Computed values

## Cd3BaO4 in Pm-3m
MACE-MPA-0 (machine-learned potential) results
volume per atom: 15.8 A^3/atom

## GeSSe in P3m1
PBE+D3(BJ) results
volume per atom: 20.7 A^3/atom

## InGa2Al3N6 in Cm, +2.4% biaxial strain in the (010) plane
PBE results
volume per atom: 12.3 A^3/atom

## Al2GaBN4 in P-6m2, at 3 GPa
MACE-MPA-0+D3(BJ) (machine-learned potential) results
volume per atom: 10.4 A^3/atom

## IrRuGeSi in P4mm, -1% (001) biaxial strain
optB88-vdW results
volume per atom: 14.0 A^3/atom

## TiKPCl in R3m, under uniaxial strain of -1.5% in the [0001] direction
PBEsol results
volume per atom: 21.6 A^3/atom

## wurtzite GaN in P63mc, -0.75% biaxial strain in the (0001) plane
PBE+D3(BJ) results
volume per atom: 11.5 A^3/atom
observed: unstrained GaN (P63mc): volume = 11.52 Å³/atom (diffraction)

## ordered MgS0.25Se0.25Te0.5 in Amm2
LDA results
volume per atom: 28.3 A^3/atom

## Ag2HgIn2S5 in P3m1
PBE+D3(BJ) results
volume per atom: 25.8 A^3/atom

## zinc-blende GaP
LAK results
volume per atom: 21.0 A^3/atom
observed: volume = 20.24 Å³/atom (diffraction)

## Al2ScYN4 in Pmm2, -1% (001) biaxial strain
PBE results
volume per atom: 10.8 A^3/atom

## CdI2-type PdTe2, +1.6% (0001) biaxial strain
PBE results
volume per atom: 26.0 A^3/atom
observed: unstrained PdTe2 (P-3m1): volume = 23.90 Å³/atom (113 K, diffraction)

## InAgSeTe in I212121, -0.8% (001) biaxial strain
PBE results
volume per atom: 31.8 A^3/atom

## B2 AlRu in Pm-3m, at 6 GPa
LDA results
volume per atom: 12.6 A^3/atom
observed: AlRu (Pm-3m) at ambient pressure: volume = 13.39 Å³/atom (diffraction)

## ZrWSi2O8 in Pm
CHGNet 0.3.0 (machine-learned potential) results
volume per atom: 10.3 A^3/atom

## Ni3AgCu2Sn2 in Pmm2, +2.4% biaxial strain in the (001) plane
PBE results
volume per atom: 14.8 A^3/atom

## elpasolite GdNaCs2F6
PBE+U results
volume per atom: 19.9 A^3/atom

## Co2Pt3Fe in Pmmm
EAM (force field) results
volume per atom: 12.9 A^3/atom

## SiO2 in Pna21
MACE-MPA-0 (machine-learned potential) results
volume per atom: 15.7 A^3/atom
observed: SiO2 (P3221): volume = 12.54 Å³/atom (diffraction)

## Al2Cu4AgNi in R3m
PBE results
volume per atom: 13.1 A^3/atom

## PdRuGe2 in Pmn21, +0.75% (100) biaxial strain
PBE results
volume per atom: 15.8 A^3/atom

## ZrSSe in C2/m
PBE+D3(BJ) results
volume per atom: 23.1 A^3/atom

## calcite-type AlBO3
r²SCAN results
volume per atom: 7.9 A^3/atom
observed: volume = 7.91 Å³/atom (diffraction)

## Ca2TeSe in P4mm, P4mm order with 50% unlike pairs
PBEsol results
volume per atom: 28.4 A^3/atom